Simulation summary

NiAuIn₄ [P4/mmm], neutral In on the Au site (In_Au), 24-atom simulation cell, with respect to the elemental phases
functional: PBEsol
formation energy: 1.2 eV

PtAu [Cmmm], (100) surface, 5.6 Å film
functional: PBEsol
work function: 5.1 eV

TiRuFeAl [F4̄3m]
functional: PBEsol
lowest optical phonon at the zone centre (negative if imaginary): 213.5 cm⁻¹

La2Ni4P3 [I-4m2], (100) surface, 3.9 Å film
functional: HSE06
work function: 3.8 eV

Ba₃YSb₂O₉ [P3̄m1]
functional: MS-PBEl
density of states within about 0.4 eV of the Fermi level: 0.082 states/eV per atom

Na₃LiC₂O₆ [P6̄m2]
functional: PBEsol
remark: doubtful
hole mass (harmonic mean over directions): 2.090 m_e

Ga₄TeS₃ [Cm], 2D sheet, 1L
functional: r²SCAN+D3(BJ)
remark: doubtful
ionization potential: 5.4 eV

CaAuAs [P6₃mc], neutral As on the Au site (As_Au), 24 atoms per supercell
functional: HSE06
calculated gap between filled and empty levels: 0.000 eV

Sn₂Pb₂SeTe₃ [Cm]
functional: PET-MAD-S 1.6 (machine-learned potential)
volume: 33 Å³ per atom

Zr₄NiPtGe₂Si₂ [Cm]
functional: r²SCAN
formation energy: -1.0 eV per atom

Hg₂ZnSTe₂ [P3m1]
functional: Stillinger-Weber (force field)
elastic constant C44: 17.55 GPa
Poisson's ratio (Hill average): 0.346
longitudinal speed of sound in a polycrystal: 3.214 km/s
transverse speed of sound in a polycrystal: 1.558 km/s
elastic Debye temperature: 170.2 K

AgCu₂PS₄ [I4̄2m], Cd substitutional on Cu (Cd_Cu), 1/8 substitution
functional: HSE06
remark: doubtful: it includes the strain energy of another functional's geometry
substitution energy: 1.7 eV

Bi₂MoO₆ [P4₂/mnm], Sb substitutional on Bi (Sb_Bi), 1/8 substitution
functional: r²SCAN
calculated widest gap near the Fermi level: 0.986 eV
calculated gap between filled and empty levels: 0.986 eV
experiment: undoped Bi2MoO6 (orthorhombic gamma (Aurivillius), Pca21): band gap = 2.64 eV (powder, UV-visible diffuse reflectance)

Mo₃S₂Se₄ [Cm], 2D sheet, N = 2 layers
functional: LDA
remark: doubtful
ionization potential: 5.1 eV

CaNi₄Ga₆ [P6̄m2]
functional: OFR2
volume: 14 Å³ per atom

Ga4PSb3 [R3m], Si substituting for Sb (site 2 of 3), 1 in 12
functional: r²SCAN+SOC
density of states within about 0.4 eV of the Fermi level: 0.124 states/eV per atom

half-Heusler CePtBi, Pd substitutional on Pt (Pd_Pt), 1/8 substitution
functional: PBEsol
lattice constant a: 6.760 Å
mean distance from the doped site to its 8 nearest neighbours: 2.925 Å
change in volume per atom: -0.113 %

Au3InAl [P21/m]
functional: LDA
remark: doubtful: it includes the strain energy of another functional's geometry
formation energy: -0.2 eV per atom

IrRhAl2 [Fm-3m], (110) surface, 10.5 Å film
functional: HSE06
remark: doubtful: it includes the strain energy of another functional's geometry
surface energy: 2.1 J/m²

Ta₅MoIr₆ [Pm]
functional: MACE-MPA-0 (machine-learned potential)
formation energy: -0.5 eV per atom

Co₂Si₃Ge [Pn3̄m]
functional: SOGGA11
density of states within about 0.4 eV of the Fermi level: 0.435 states/eV per atom
energy of mixing from CoSi2 and CoGe2 in the Fm-3m structure: 34.16 meV/atom

FrAgF₅ [C2/m], neutral Cu in an interstitial position (Cuᵢ), 28 atoms per supercell
functional: r²SCAN
largest shift of a host atom: 0.773 Å

V₃Cr₃Mn₂ [Pmmm]
functional: WC
density of states within about 0.4 eV of the Fermi level: 0.631 states/eV per atom

Sc₃In₃AlN₇ [R3m], Hf substitutional on Sc (Hf_Sc) (site 1 of 3), 1/9 substitution
functional: HSE06
remark: doubtful: it includes the strain energy of another functional's geometry
substitution energy: 0.5 eV

NbCo₄Al [F4̄3m], Cd substitutional on Al (Cd_Al), 1/4 substitution
functional: MS0
density of states within about 0.4 eV of the Fermi level: 0.521 states/eV per atom
spin polarisation near the Fermi level: 17.61 %
net spin moment of the cell: 15.19 μB
largest spin moment on one atom: 1.075 μB

TiCuAl₂(112̄0) slab [R3̄m], 4.2 Å thick film
functional: EAM (force field)
surface energy: 1.4 J/m²

Sr₂Pd₃CuZn₄ [P4̄m2], Au substitutional on Zn (Au_Zn) (site 3 of 3), doped with 12.5% gold
functional: r²SCAN
density of states within about 0.4 eV of the Fermi level: 0.365 states/eV per atom

AgAuCdO4 [P-1]
functional: DD-r²SCANH
calculated band gap: 2.0 eV

Y₃Cu₄Si₂(001) slab [C2/m], 7.7 Å thick film
functional: PET-OMat-S (machine-learned potential)
surface energy: 1.1 J/m²

Fe₅Al₂Si [Fmmm], Zn substitutional on Al (Zn_Al), 1/8 substitution
functional: PET-OMat-S (machine-learned potential)
substitution energy: 1.2 eV

Ca₂Pd₄Ga₃Sb [P4̄m2], neutral Ga monovacancy (V_Ga) (4-fold site), 30 atoms per supercell
functional: HSE06
density of states within about 0.4 eV of the Fermi level: 0.374 states/eV per atom

Y₅CuGa₄(101) slab [P4/mmm], 13.7 Å thick film
functional: HSE06
work function: 3.5 eV